Simulation summary

Within PET-MAD-S 1.6+D3(BJ) (machine-learned potential), ordered In0.6Al0.4Sb in Imm2 is found to have a cell volume per atom of 32.1 Å3/atom.
argutite (germanium(IV) oxide) (uniaxial [001] strain of -1%) was studied in GGA-PBEsol, where its cell volume per atom equals 9.4 Å3/atom. As measured, unstrained GeO2 (P42/mnm) has a volume of 9.20 Å³/atom (diffraction).
Within r²SCAN, ordered Sr0.75Ba0.25S in Pm-3m is found to have a cell volume per atom of 29.1 Å3/atom.
BaPd2Sn2 in C2/m was studied in HSEsol, where its cell volume per atom equals 24.4 Å3/atom.
Au in Fm-3m (+1.5% uniaxial strain along [001]) was studied in OFR2 (remark: doubtful: the k-mesh, or the interpolation on it, may be too coarse), where its cell volume per atom equals 17.2 Å3/atom. Measurements on unstrained Au (Fm-3m) find a volume of 16.96 Å³/atom (diffraction).
Within HSE, CdHe2TiF6 in Fm-3m is found to have a cell volume per atom of 13.8 Å3/atom.
Within HSE, MgPtZn in Pm is found to have a cell volume per atom of 15.5 Å3/atom.
YNi in P21/m was studied in MACE-MPA-0 (machine-learned potential), where its cell volume per atom equals 20.3 Å3/atom. Measurements on YNi (Pnma) find a volume of 20.34 Å³/atom (diffraction).
Pd2AgGa2 in P-3m1 was studied in r2SCAN-L, where its cell volume per atom equals 17.4 Å3/atom.
Within r2SCAN+D3(BJ)-ATM, Ta2MoW3 in Cmmm is found to have a cell volume per atom of 16.3 Å3/atom.
Within PBEsol0, BaSrCa2Sb2O in I4mm ((001) biaxial strain, ε = -1.2%) is found to have a cell volume per atom of 27.8 Å3/atom.
Within r2SCAN+rVV10, KSnClI2 in P21/m is found to have a cell volume per atom of 34.7 Å3/atom.
As2Se3 (diarsenic triselenide) in P-3m1 (at 4 GPa) was studied in r2SCAN+rVV10, where its cell volume per atom equals 21.7 Å3/atom. In the lab, As2Se3 (P21/c) at ambient pressure shows a volume of 25.93 Å³/atom (diffraction).
Rb2Cu2HfS4 in C222 (uniaxial [001] strain of +3%) was studied in r²SCAN, where its cell volume per atom equals 24.7 Å3/atom.
Within r²SCAN, monoclinic aluminum orthoniobate in C2/m is found to have a cell volume per atom of 11.7 Å3/atom.
Within GGA-PBEsol, ordered YHf0.5Ti0.5NO2 in C2 is found to have a cell volume per atom of 12.1 Å3/atom.
Within r2SCAN+rVV10, ReMoS3Te in P3m1 is found to have a cell volume per atom of 19.3 Å3/atom.
TaWS2Te2 in P3m1 was studied in rVV10, where its cell volume per atom equals 23.3 Å3/atom.
Within r²SCAN, ordered TlInBr0.5Cl2.5 in P1 is found to have a cell volume per atom of 32.5 Å3/atom.
Ga3P2Sb in Imm2 was studied in LDA, where its cell volume per atom equals 22.0 Å3/atom.
NaCaP in F-43m was studied in r²SCAN, where its cell volume per atom equals 25.8 Å3/atom.
Within r2SCAN+D3(BJ), SnHfS4 in R3m is found to have a cell volume per atom of 22.4 Å3/atom.
CuP2 (copper diphosphide) in P21/c was studied in PET-MAD-S 1.6 (machine-learned potential), where its cell volume per atom equals 16.0 Å3/atom. Measurements on CuP2 (P21/c) find a volume of 16.14 Å³/atom (diffraction).
Within r2SCAN+D3(BJ), Bi3S3O2 in I4/mmm (uniaxial [100] strain of +3%) is found to have a cell volume per atom of 20.7 Å3/atom. Measurements on unstrained Bi3S3O2 (I4/mmm) find a volume of 20.31 Å³/atom (diffraction).